Q: What does HISS give for In₆Se₃S (space group Pm)?
A: The DOS within ~0.4 eV of EF is 0.152 states/eV per atom and the mixing energy relative to In₃Se₂ and In₃S₂ in the R-3m structure is 2.716 meV per atom.

Task: estimate the DFT-PBEsol result for In₂TaNbO₈ (space group P2).
Answer: volume 12 Å³/atom

Task: estimate the GW (G0W0@PBEsol) result for In2Al2AsSb3 (space group Pmm2).
Answer: calculated smallest valence-to-conduction band gap at the same k-point 0.822 eV

Task: estimate the WC result for LiZnAs (lithium zinc arsenide) (space group P6₃/mmc).
Answer: volume 18 Å³/atom

Task: estimate the OFR2 result for Ti₂V₂GeSi (space group P4mm).
Answer: DOS within ~0.2 eV of EF 0.566 states/eV per atom

Task: estimate the DFT (r2SCAN) result for MnN (space group P-62m) (remark: without LO-TO splitting).
Answer: maximum zone-center phonon frequency (no LO-TO splitting) 621 cm^-1

Q: What does GAM give for Pt₂Ge₂TeS (space group P2₁)?
A: The formation energy is -0.2 eV per atom.

Task: estimate the DFT-PBEsol result for TaCr₂ (space group I4₁/amd).
Answer: volume 13 Å³/atom
Experimentally, TaCr2 (P63/mmc) has a volume of 14.11 Å³/atom (diffraction).

Task: estimate the DFT (r2SCAN) result for cubic perovskite CsMgCl3 (space group Pm-3m) (at 2 GPa).
Answer: lattice parameter a 4.995 angstrom, calculated density 3.512 g/cc, mean nearest-neighbor separation 2.704 angstrom, d_min(Mg–first shell) 2.497 angstrom, longest Mg bond length in the first coordination shell 2.497 angstrom and ΔV/V -4.848 %
Measurements on CsMgCl3 (hexagonal, CsNiCl3 type, P63/mmc) at ambient pressure find a density of 3.07 g/cm³ (single crystal, directly measured density).

Task: estimate the hybrid DFT (HSE06) result for Na₃TaS₄ (sodium tetrathiotantalate) (space group I-42m).
Answer: calculated VBM–CBM gap 3.8 eV

Q: What does DFT-PBEsol give for BaSrZnAsSb (space group Pm)?
A: The volume is 32 Å³/atom.

Q: What does hybrid DFT (HSE06) give for RhNiP (space group P-62m)?
A: The calculated VBM–CBM gap is 0.0 eV.

Task: estimate the hybrid DFT (HSE06) result for Ca2Ga2Al2Se7S (space group Pm).
Answer: volume 26 Å³/atom

Task: estimate the TM result for Ga2AlP2As (space group P-3m1) (remark: doubtful: it includes the strain energy of another functional's geometry).
Answer: formation energy -0.1 eV per atom

Q: What does DFT (r2SCAN) give for CsAuBr₆ (space group R-3)?
A: The minimum optical phonon frequency ω_min at the Γ point (imaginary modes negative) is 36.67 cm^-1.

Q: What does r2SCAN+D3(BJ)-ATM give for Hf₂TiTe₆ (space group P-3m1) (biaxially strained by -1% in the (0001) plane)?
A: The calculated VBM–CBM gap is 0.0 eV.

Task: estimate the WC result for MnHfBr₆ (space group R-3).
Answer: largest local spin magnetic moment μ_spin 4.473 μB

Q: What does PET-OMat-S (machine-learned potential) give for CuInSn (space group F-43m)?
A: The minimum optical phonon frequency ω_min at the Γ point (imaginary modes negative) is 112.9 cm^-1.

Task: estimate the PET-MAD-S 1.6 (machine-learned potential) result for FrAsN₂ (space group Fd-3m).
Answer: G_VRH 61.35 GPa, VRH-averaged elastic modulus E 155.7 GPa, elastic constant C11 156.0 GPa, elastic constant C12 90.70 GPa, elastic constant C44 93.44 GPa and VRH Poisson's ratio 0.269

Task: estimate the PET-OMAD-S (machine-learned potential) result for CuTl3Sb2Te2 (space group P-4m2).
Answer: elastic constant C44 20.56 GPa, VRH Poisson's ratio 0.337, isotropic aggregate VP 2.907 km/s, transverse wave speed cT in a polycrystalline solid 1.441 km/s and Debye temperature (elastic) 149.1 K

Task: estimate the DFT (r2SCAN) result for PbSi₃C₃Sn (space group Pm) (biaxially strained by -2% in the (001) plane).
Answer: DOS within ~0.2 eV of EF 0.298 states/eV per atom, total energy per atom referenced to zero strain 10.54 meV per atom and average in-plane normal stress (+ tensile, − compressive) -5.349 GPa

Task: estimate the PET-OMat-S (machine-learned potential) result for AgNiP (space group I4/mmm).
Answer: formation energy -0.1 eV per atom

Task: estimate the HISS result for Al₃BN₂P₂ (space group P-4m2) (biaxially strained by +0.8% in the (001) plane).
Answer: minimum optical phonon frequency ω_min at the Γ point (imaginary modes negative) 196.9 cm^-1

Task: estimate the DFT (r2SCAN) result for SrMgTl₂Cl₆ (space group R-3).
Answer: lattice parameter a 7.550 angstrom, unit cell dimension c 17.54 angstrom, calculated density 4.220 g/cc and mean nearest-neighbor separation 2.690 angstrom